LDA predicts that rhombohedral Al₂Hg₃S₆ (R3, No. 146) has a computed minimum direct band gap of 1.010 eV.
LAK gives monoclinic GaInAu₂O₄ (C2/m, No. 12) (-3% uniaxial strain along [001], other dimensions held) a computed minimum direct band gap of 0.632 eV.
Experiment gives unstrained SiC (cubic, F-43m) a smallest direct gap of 6.0 eV (300 K). HSE06 gives 3C-SiC (+3.6% uniaxial strain along [110]) a computed minimum direct band gap of 5.661 eV.
In experiments on RuSi (P213), the band gap is 0.26 eV (electrical transport). PBE gives FeSi-type RuSi (P213) a computed minimum direct band gap of 0.331 eV.
PBE+D3 predicts that monoclinic Ga₅InSe₄S₂ (Cm, No. 8) has a computed minimum direct band gap of 0.911 eV.
HSE06@PBE gives cubic SnHfSrBaO₆ (F4̄3m, No. 216) a computed minimum direct band gap of 5.930 eV.
When In0.75Ga0.25P (P63mc) is measured, the band gap is 1.6 eV (nanostructure, 10 K, photoluminescence assigned to band-to-band emission). HSE06@PBE predicts that cubic ordered In₀.₇₅Ga₀.₂₅P (P4̄3m, No. 215) (+2.4% biaxial strain in the (111) plane) has a computed minimum direct band gap of 0.918 eV.
HSE06 gives tetragonal LuOCl (P4/nmm, No. 129) a computed minimum direct band gap of 5.995 eV.
WC gives rhombohedral InGa₂N₃ (R3, No. 146) (+0.8% uniaxial strain along [0001]) a computed minimum direct band gap of 0.773 eV.
In the lab, unstrained MgSiO3 (enstatite, Pbca) shows a band gap of 8.8 eV (300 K, normal-incidence specular reflectance). HSE06@PBE predicts that rhombohedral MgSiO₃ (R32, No. 155) (+2.4% uniaxial strain along [1-100]) has a computed minimum direct band gap of 6.768 eV.
PBE0@PBE predicts that trigonal MoW₂S₆ (P3m1, No. 156) (-3% biaxial strain in the (0001) plane) has a computed minimum direct band gap of 3.314 eV.
HSE06@PBE predicts that rhombohedral Ga₃YO₆ (R3, No. 146) has a computed minimum direct band gap of 4.332 eV.
optB88-vdW predicts that rhombohedral Ta₂LiNaO₆ (R32, No. 155) has a computed minimum direct band gap of 3.022 eV.
Measurements on GaN (P63mc) find a band gap of 3.5 eV (bulk). GW (G0W0@PBE) predicts that wurtzite GaN (P63mc) has a computed minimum direct band gap of 2.542 eV.
HSE06@PBE gives cubic ordered Cd₀.₂₅Zn₀.₇₅Te (P4̄3m, No. 215) a computed minimum direct band gap of 1.935 eV.
HSE06 predicts that T2-Al₂MgC₂ (-2.4% biaxial strain in the (11-20) plane) has a computed minimum direct band gap of 3.699 eV.
r2SCAN gives GeSb2Te4 (R3m) a computed minimum direct band gap of 0.277 eV.
LDA predicts that Zn3InGaO6 (R3m) (+1% uniaxial strain along [0001]) has a computed minimum direct band gap of 0.776 eV.
rev-vdW-DF2 predicts that tetragonal Hf₂SrBaO₆ (P4/mmm, No. 123) (-2.4% uniaxial strain along [001]) has a computed minimum direct band gap of 3.916 eV.
HSE06@PBE gives trigonal ordered MoSe₀.₅Te₁.₅ (P3m1, No. 156) (+2% uniaxial strain along [11-20]) a computed minimum direct band gap of 1.361 eV.
HSE06@PBE gives pyrite-type CdS₂ (+3% uniaxial strain along [111], other dimensions held) a computed minimum direct band gap of 2.349 eV.
GLLB-SC predicts that monoclinic LiYO2 (P21/c) (+2.4% biaxial strain in the (001) plane) has a computed minimum direct band gap of 7.501 eV.
rSCAN gives trigonal TiSiC₂ (P3m1, No. 156) (on the lattice of ZrSiC2) a computed minimum direct band gap of 1.595 eV.
PBEsol gives tetragonal SnHfPb₃O₇ (I4mm, No. 107) a computed minimum direct band gap of 2.049 eV.